Calculations on MoSiAs [P4/nmm] with r2SCAN (remark: without LO-TO splitting) yield a highest Γ-point phonon frequency of 442 cm⁻¹.

With PW91, we obtain for an ultrathin sheet of MoWSe₄ (under an in-plane biaxial strain of +2%) a computed E_gap of 1.29 eV.

Calculations on MgSnZn2O4 [C2/m] (at 4 GPa) with PBE yield a computed Eg^dir of 1.371 eV.

With PBEsol, we obtain for Ge₂SiN₄ [I-42d] (ε_biax = -2% in the (001) plane) a length of lattice vector a of 6.600 Å, a c lattice constant of 6.766 Å, a crystal density of 5.169 g/cm^3, an average nearest-neighbor distance of 1.767 Å, a distance from germanium to the closest atom in its first coordination shell of 1.837 Å and a largest Ge–ligand distance in the first coordination shell of 1.842 Å.

With r2SCAN, we obtain for MnP-type chromium phosphide (ε_biax = +1.5% in the (001) plane) an electronic density of states near the Fermi level (within about 0.2 eV) of 0.737 states/eV per atom, an energy difference ΔE with respect to the unstrained lattice of 6.176 meV per atom and a mean in-plane stress (negative in compression) of 5.446 GPa.

Calculations on Sn₂Au₃Pd₃ [Pmm2] with SevenNet-l3i5 (machine-learned potential) yield a frequency of the lowest Γ-point optical mode (negative values denote imaginary frequencies) of 27.72 cm⁻¹.

Calculations on SnHfS₄ [I4₁/a] with PBE (remark: doubtful: the gap is so narrow that the bands may be inverted) yield a harmonic mean of the directional hole effective masses of 0.785 m0.

Calculations on Ga₃Mg [Pm-3m] with SCAN yield an electronic density of states near the Fermi level (within about 0.2 eV) of 0.321 states/eV per atom and a mean Fermi velocity ⟨vF⟩ of 13.69 10⁵ m/s.

Calculations on InB₇N₈ [Imm2] with PBE+D3(BJ) (remark: doubtful: the gap is so narrow that the bands may be inverted) yield a me* of 0.85 m0.

With EAM (force field), we obtain for FePd [P-6m2] a cell volume per atom of 13.3 A^3/atom.

With LDA, we obtain for MgZnO2 [P3m1] (remark: doubtful) a harmonic mean of the directional hole effective masses of 0.752 m0.

With PBE+D3(BJ), we obtain for MoW₃Se₂Te₆ [Pm] (ε_biax = -1% in the (001) plane) a cell volume per atom of 23.4 A^3/atom.

With PET-OMat-S (machine-learned potential), we obtain for Sn₆CuAu₂In₃ [P-3m1] (remark: without LO-TO splitting) a highest Γ-point phonon frequency of 150 cm⁻¹.

With PET-MAD-S 1.6 (machine-learned potential), we obtain for GaScN₂ [C2/m] a cell volume per atom of 10.4 A^3/atom.

Calculations on BiSbSe₃ [R3m] with r2SCAN (remark: doubtful: it includes the strain energy of another functional's geometry) yield a ΔHf of 0.11 eV atom⁻¹.

With PET-OMat-S (machine-learned potential), we obtain for FeKSe₂ [C2/c] (ε_biax = +1.5% in the (001) plane) (remark: not the ground state) a cell volume per atom of 28.6 A^3/atom.

Calculations on In2AlP2Sb [Imm2] with PBEsol yield a crystal density of 4.607 g/cm^3, an average nearest-neighbor distance of 2.527 Å, a length of lattice vector a of 4.192 Å, a unit-cell edge length b of 4.236 Å, a c lattice constant of 17.88 Å and an average distance from the P site to its 4 nearest neighbors of 2.530 Å.

With PBE, we obtain for ZrGe2N4 [R3m] (remark: doubtful) a harmonic mean of the directional hole effective masses of 0.996 m0.

Calculations on InAl4P5 [R3m] with GFN1-xTB (tight binding) yield a cell volume per atom of 22.5 A^3/atom.

Calculations on Zn3S2Te [I-4m2] (-4.5% biaxial strain in the (001) plane, other dimensions held) with PBE yield an average nearest-neighbor distance of 2.357 Å, a distance from zinc to the closest atom in its first coordination shell of 2.318 Å and a largest Zn–ligand distance in the first coordination shell of 2.547 Å.

With PBEsol, we obtain for In₄Au [Ccce] (ε_biax = +1% in the (010) plane) (remark: doubtful) an energy difference ΔE with respect to the unstrained lattice of 1.028 meV per atom.

With PBE, we obtain for AgLi₇O₄ [P-43m] (using the NaLi₇O₄ cell parameters) (remark: without LO-TO splitting) a highest Γ-point phonon frequency of 641 cm⁻¹.

Calculations on Mn₂RbKO₃ [R-3m] (pressurized to 3 GPa) with PBE yield a cell volume per atom of 21.2 A^3/atom.

With PBE, we obtain for VNb₂HfO₈ [Cmmm] (remark: doubtful: the average over energy may be far from the value at the Fermi level itself, and can even change the other way) an electronic density of states near the Fermi level (within about 0.4 eV) of 0.391 states/eV per atom.

With PET-OMat-S (machine-learned potential), we obtain for PbSi₄C₅ [P3m1] a cell volume per atom of 11.9 A^3/atom.

Experimentally, NaOH (P21/m) has a volume of 10.98 Å³/atom (diffraction). With PET-OMAD-S+D3(BJ) (machine-learned potential), we obtain for α-sodium hydroxide a cell volume per atom of 9.8 A^3/atom.

Calculations on Mn₂SrP₂ [P-3m1] with PBEsol yield an electronic density of states near the Fermi level (within about 0.2 eV) of 0.684 states/eV per atom, a spin polarisation near the Fermi level of 15.52 % and a maximum atom-resolved spin moment of 1.758 μ_B.

With PBE, we obtain for ZrHfN₂ [P-6m2] (uniaxial [0001] strain of +3.6%, laterally clamped) an average nearest-neighbor distance of 2.307 Å, a distance from nitrogen to the closest atom in its first coordination shell of 2.298 Å and a largest N–ligand distance in the first coordination shell of 2.332 Å.

Calculations on Al₂GaScN₄ [P3m1] (ε_biax = +0.75% in the (0001) plane) with GW (G0W0 from PBEsol) yield a computed E_gap of 4.36 eV.

With PBEsol, we obtain for Hf₂N₂O [P2] a cell volume per atom of 12.2 A^3/atom.

With BLYP, we obtain for Bi₂SnSr [I4/mmm] (+1.6% axial strain in the [110] direction) (remark: doubtful: it relaxed to a cell whose proportions differ from the given one's by over 8%) an electronic density of states near the Fermi level (within about 0.2 eV) of 0.439 states/eV per atom, an energy difference ΔE with respect to the unstrained lattice of 0.761 meV per atom and a uniaxial stress σ (positive in tension) of 0.428 GPa.

Experimentally, unstrained Ga0.5In0.5P (alloy, F-43m) has a band gap of 1.92 eV (298 K, totally disordered alloy, near 1:1 Ga:In). With PBE0@PBE, we obtain for InGaP2 [P3m1] (+5.4% shear strain between [1-100] and [11-20]) a computed Eg^dir of 1.931 eV.